With DFT-PBE, we obtain for Cd₅S₃Se₂(11-20) [R-3m] (5.9 Å film) a work function of 5.0 eV. Calculations on Si₃Ge₅ [P-43m] with DFT-PBEsol yield a transverse speed of sound in a polycrystal of 3.568 km/s and an elastic Debye temperature of 420.6 K. Calculations on the (001) surface plane of hafnium titanate (HfTiO₄) [P2/c] (5.0 Å film) with SevenNet-0 (machine-learned potential) yield a surface energy of 1.0 J/m2. Calculations on a neutral vacant nitrogen site (VN) (next to 4 Al) in GaAl₂N₃ [P3m1] (24-atom cell) with DFT-PBEsol (remark: doubtful: the moment doesn't fit the electron count, so bands are partly filled on this k-mesh) yield a net spin moment of the cell of 0.623 μB and a largest spin moment on one atom of 0.026 μB. With PET-OMat-S (machine-learned potential), we obtain for W₆C₅ [C2/m] (remark: without LO-TO splitting) a top optical phonon of 710 cm-1. With DFT-PBE, we obtain for a sheet of MgFeClI2Br a net moment of 0.7 μB/atom. With PET-OMat-S (machine-learned potential), we obtain for a neutral N vacancy (site 3 of 8) in Ge3Si3N8 [Pm] (28-atom cell, from the pure elements) a defect formation energy of 3.1 eV. With DFT-PBEsol, we obtain for YRu3B2 [P6/mmm] a lattice constant a of 5.450 Å and a lattice constant c of 2.998 Å. When it is measured, a = 5.471, c = 3.027 Å (295 K, powder X-ray diffraction). With DFT (LDA), we obtain for Ni₄Al₂BiSb [Pm] a volume of 14 Å³/atom. Calculations on a sheet of 1T-SnSe2 [P-3m1] (3 layers) with PBE+D3(BJ) yield an electron affinity of 5.3 eV. As measured, SnSe2 (P-3m1) has an electron affinity of 5.18 eV (n-type). Calculations on the (11-20) surface of ZrTaC2 [R-3m] (9.6 Å film) with DFT-PBE yield a density of states within about 0.2 eV of the Fermi level of 0.380 states/eV per atom. Calculations on the (11-20) surface of TiNbCN [R3m] (7.7 Å film) with DFT-PBEsol yield a surface energy of 3.2 J/m2. Calculations on Sr₂Bi(100) [I4/mmm] (7.5 Å film) with PBE+D3 (remark: doubtful: it includes the strain energy of another functional's geometry) yield a surface energy of 0.6 J/m2. With SCAN, we obtain for Cl substituting for S in Sb2STe2 [R3m] (1 in 7) (remark: doubtful: it includes the strain energy of another functional's geometry) a substitution energy of -0.5 eV. With PET-OMat-S (machine-learned potential), we obtain for the (11-20) surface of MgSiN2 [R3m] (6.2 Å film) a surface energy of 1.0 J/m2. Calculations on ThHfPd₆ [P6₃/mmc] with rSCAN (remark: doubtful: it includes the strain energy of another functional's geometry) yield an energy of formation of -0.9 eV/atom. With DFT-r2SCAN, we obtain for Sr₄MgZnN₄(100) [Cmmm] (8.1 Å film) a surface energy of 0.5 J/m2. Calculations on neutral antisite sulfur on the selenium sublattice (SSe) in Mo₂S₃Se [P3m1] (24-atom cell, from the pure elements) with PET-OMat-S+D3(BJ) (machine-learned potential) yield a defect formation energy of -0.5 eV. With DFT-PBE, we obtain for the (110) surface of B2 CoFe [Pm-3m] (10.1 Å film) a mean distance to the nearest neighbour of 2.424 Å, a distance between the film's outermost nuclei of 8.095 Å and a shortest distance between two atoms of 2.363 Å. Calculations on Cd substituting for In in In2GaAl2Sb5 [Cm] (1 in 6) with PET-OMAD-S (machine-learned potential) yield a substitution energy of 0.4 eV. Calculations on a germanium-on-phosphorus substitution (GeP) in Ca₂Sc₂CP₂ [P-6m2] (25% Ge) with DFT-PBEsol yield a density of states within about 0.4 eV of the Fermi level of 0.286 states/eV per atom. Calculations on a sheet of InGaSe2 [C2/m] (4 layers) with DFT-PBE yield an ionization energy of 5.3 eV. With DFT-PBEsol, we obtain for ZrTiSi₄(010) [Amm2] (5.4 Å film) a surface energy of 2.2 J/m2. Calculations on a silicon-on-gallium substitution (SiGa) in Ga₂Al₂PAs₃ [P-4m2] (under +0.5% of biaxial strain in the (001) plane (on the ordered crystal's own axes), 1 in 8) with DFT-r2SCAN yield a calculated widest gap near the Fermi level of 1.524 eV and a calculated gap between filled and empty levels of 0.000 eV.